Benchmark for C3H8INO2 (P21/c)

Volume: calculated: r2SCAN+rVV10 11.43 Å³/atom | experiment: 11.74 Å³/atom (100 K, diffraction)